First-principles data

Crystal	Symmetry	Case	Functional	Remark	Result	lab value
rock-salt CaO	Fm-3m	on the r2SCAN structure	GLLB-SC	-	theoretical least direct gap 7.62 eV	smallest direct gap = 6.88 eV (NaCl type, single crystal, 2 K, direct gap at X point)
Rh2O3	R-3c	-	r²SCANh	-	lattice constant a 5.117 Å; lattice constant c 13.838 Å	a = 5.11, c = 13.82 Å (corundum type)
rhombohedral B4C	R-3m	-	RPBE	of the electrons alone, at long wavelengths	refractive index 2.88; birefringence 0.304	refractive index = 3.231 (trigonal, at 589 nm)
Cr$_2$O$_3$	R-3c	-	r²SCANh	-	spin moment of Cr 2.40 μB	ordered moment = 2.76 μB (for Cr, extrapolated to 0 K)
cubic Na$_2$WO$_4$	-	-	r²SCAN0	-	energy of formation -2.3 eV/atom	formation enthalpy = -1545 kJ/mol (reaction calorimetry)
RbAuCl4	C2/c	-	r²SCAN, corrected for spin-orbit coupling	-	theoretical least direct gap 2.16 eV	-
PtS	P4$_2$/mmc	-	r²SCAN+D4	-	energy of formation -0.5 eV/atom	formation enthalpy = -81.6 kJ/mol (cooperite)
portlandite Ca(OH)$_2$	-	-	r²SCAN0	the highest of several in any direction	LO phonon at Γ 3937 cm⁻¹	-
rocksalt EuO	-	-	vdW-DF2	-	energy of formation -3.1 eV/atom	formation enthalpy = -141.3 kcal/mol, or -3.064 eV/atom (oxygen bomb calorimetry)
zinc-blende CuCl	F-43m	-	r²SCAN	-	energy of formation -0.5 eV/atom	formation enthalpy = -137.2 kJ/mol (nantokite, 298 K)
alpha-NiS	P6$_3$/mmc	-	BEEF-vdW	-	volume 14 Å³/atom	volume = 13.71 Å³/atom (300 K, diffraction)
Fe3P	I-4	-	revPBE	-	volume 11 Å³/atom	-
Ga$_4$SnSe$_7$	Pc	-	HSE06	-	theoretical band gap 2.6 eV	band gap = 2.55 eV (monoclinic, single crystal)
andradite (Ca$_3$Fe$_2$Si$_3$O$_{12}$)	-	-	revTPSS	-	spin moment of Fe 3.90 μB	-
L21 Pd$_2$ZrAl	-	-	rVV10	-	lattice constant a 6.499 Å	a = 6.39 Å (L2_1, polycrystal, powder XRD Rietveld)
CsNbB$_2$O$_6$	Pmn2$_1$	-	revPBE+D3	-	volume 15 Å³/atom	volume = 14.58 Å³/atom (diffraction)
Heusler Pd$_2$HfGa	-	-	MS2	-	volume 16 Å³/atom	-
H4B2O4	P21/c	on the r2SCAN+rVV10 structure	RPA	-	cohesive energy 4.45 eV per atom	-
Ti$_2$CS MAX phase	-	-	r²SCANh	-	lattice constant a 3.192 Å; lattice constant c 11.196 Å	a = 3.208, c = 11.21 Å (powder, 298 K, synchrotron X-ray diffraction)
cubic TlMnCl$_3$	-	-	rVV10	-	elastic constant C33 66.8 GPa; elastic constant C44 17.1 GPa; elastic constant C66 17.1 GPa	-
chalcopyrite-type ZnSiP$_2$	-	-	PBE+D3	of the electrons alone, at long wavelengths	refractive index 3.24; birefringence 0.0165	refractive index = 3.31 (at 600 nm, in the basal plane, 300 K), size of the birefringence = 0.007 (at 2066 nm, 300 K)
rocksalt SrSe	-	-	vdW-DF2	without LO-TO splitting	top optical phonon 124 cm-1	zone-centre TO phonon = 141 cm⁻¹
cubic SiP$_2$O$_7$	Pa-3	-	optB88-vdW	-	lattice constant a 7.688 Å	a = 7.48 Å (K6_1 type)
BaB6	Pm-3m	-	HSEsol	-	theoretical least direct gap 0.28 eV	-